DFT results

| formula | symmetry | case | functional | remark | result | experimental value |
|---|---|---|---|---|---|---|
| InI | - | sheet | GLLB-SC | - | calculated energy band gap 3.53 eV | - |
| ζ′-Au5Sn | - | -2% uniaxial strain parallel to [11-20] | PBE | - | density of states within about 0.2 eV of the Fermi energy 0.281 states/eV per atom; energy relative to the unstrained structure 1.290 meV per atom; uniaxial normal stress (compression negative) -1.098 GPa | - |
| BaMnC2O6 | R-3c | - | PBE+U | - | a-axis lattice constant 5.134 Å; lattice parameter c 35.46 Å | - |
| Al2NP | P3m1 | under biaxial strain of -0.75% in the (0001) plane | PBE | - | atomic volume 15.1 Å^3/atom | - |
| CdTe (cadmium telluride) | - | - | PET-OMat-S (machine-learned potential) | - | ΔE relative to the B1 phase -176.8 meV per atom | - |
| L12 Pt3Sn | Pm-3m | - | PBE | - | density of states within about 0.2 eV of the Fermi energy 0.298 states/eV per atom; Fermi-surface average of vF 2.996 10⁵ m/s; direction-averaged Drude plasma frequency 2.230 eV; ρ × λ (directional average) 32.27 10⁻¹⁶ Ω m² | - |
| Sc3C2Br | P-3m1 | - | PBEsol | without LO-TO splitting | highest-frequency Γ mode without LO–TO splitting 604 1/cm | - |
| VHfS2Se2 | - | atomically thin sheet | WC | - | net magnetization 0.18 Bohr magnetons per atom | - |
| KYO2 (potassium yttrium oxide) | R-3m | - | PBEsol | - | lowest optical phonon frequency at Γ (imaginary shown as negative) 106.7 1/cm | - |
| W3MoSe6Te2 | Pmm2 | - | optB88-vdW | doubtful: it includes the strain energy of another functional's geometry | ΔEf -0.42 eV per atom | - |
| PtRh2Al3 intermetallic | Cmmm | - | r2SCAN | - | density of states within about 0.2 eV of the Fermi energy 0.247 states/eV per atom | - |
| MnBiSbTe4 | - | sheet, +3.6% biaxial strain in its plane | r2SCAN+rVV10 | - | net magnetization 0.71 Bohr magnetons per atom | - |
| BaCu2SnSe4 (barium copper tin selenide) | Ama2 | under biaxial strain of -2.4% in the (100) plane | PBE | - | energy relative to the unstrained structure 5.876 meV per atom | - |
| ordered SrBr0.5I1.5 | P3m1 | - | PBE+D3(BJ) | - | electron effective mass 0.73 m₀ | - |
| Ba2YBiO6 (barium yttrium bismuth oxide) | Fm-3m | fixed Ba2YNbO6 cell | PBEsol | without LO-TO splitting | highest-frequency Γ mode without LO–TO splitting 779 1/cm | - |
| Cd5S2Se2Te | R3m | - | LDA | - | ΔEf -0.52 eV per atom | - |
| In2PAs | Cm | +0.8% biaxial strain in the (001) plane | CHGNet 0.3.0 (machine-learned potential) | - | atomic volume 28.1 Å^3/atom | - |
| AlSb (aluminum antimonide) | P4/mmm | - | PBE | doubtful | density of states within about 0.2 eV of the Fermi energy 0.453 states/eV per atom | - |
| ordered Sc0.25In0.75N | Pm-3m | under biaxial strain of -4.5% in the (001) plane | PBE | - | energy relative to the unstrained structure 54.51 meV per atom; half-trace of the in-plane stress tensor (compression negative) -16.98 GPa | - |
| Nb3Te4 (niobium telluride) | P63/m | - | r2SCAN | - | a-axis lattice constant 10.80 Å; lattice parameter c 3.667 Å; ρ 7.068 g cm⁻³; average nearest-neighbour interatomic distance 2.807 Å | a = 10.671, c = 3.647 Å (diffraction) |
| CrO3 (chromium oxide) | Ama2 | - | PBE+D3(BJ) | - | a-axis lattice constant 5.747 Å; b 8.486 Å; lattice parameter c 4.785 Å; ρ 2.846 g cm⁻³; average nearest-neighbour interatomic distance 1.624 Å | a = 5.74 Å (oC16, on the paper's own axes), density 2.74 g/cm³ |
| ordered Si0.625Ge0.375 | P-43m | -2.25% uniaxial strain parallel to [110] | r2SCANh | - | calculated minimum direct band gap 0.886 eV | - |
| ScVI6 | P-31m | - | HSE06 | - | calculated energy band gap 0.00 eV | - |
| ordered In0.4Al0.6As | C2 | under biaxial strain of -1% in the (001) plane | PBE+D3(BJ) | - | electron effective mass 0.06 m₀ | - |
| hexagonal-diamond Ge | P63/mmc | - | PBEsol | - | lowest optical phonon frequency at Γ (imaginary shown as negative) 45.18 1/cm | - |
| CuBiOTe | P4/nmm | +2% biaxial strain in the (100) plane | r2SCAN | doubtful | density of states within about 0.2 eV of the Fermi energy 0.069 states/eV per atom | - |
| HfZr2N3 (hafnium zirconium nitride) | P-3m1 | +0.5% uniaxial strain parallel to [11-20] | PET-OMat-S (machine-learned potential) | - | atomic volume 12.0 Å^3/atom | - |
| wurtzite InP | P63mc | - | PBE+D3 | - | electron effective mass 0.05 m₀ | InP (P63mc): electron mass 0.078 m_e (nanostructure, along c, magneto-photoluminescence up to 29 T) |
| HfPtS4 | P2/m | -1.2% biaxial strain in the (100) plane | GW (G0W0 from PBE) | - | calculated minimum direct band gap 1.480 eV | - |
| Li4Ga4SSe7 | P3m1 | - | PBE+D3(BJ) | - | atomic volume 19.8 Å^3/atom | - |
| MgCNi3 | Pm-3m | - | MACE-MPA-0 (machine-learned potential) | - | atomic volume 11.1 Å^3/atom | - |
| MnFe2PdB2 (manganese iron palladium boride) | Cmm2 | under biaxial strain of +1% in the (100) plane | PET-OMat-S (machine-learned potential) | - | atomic volume 10.0 Å^3/atom | - |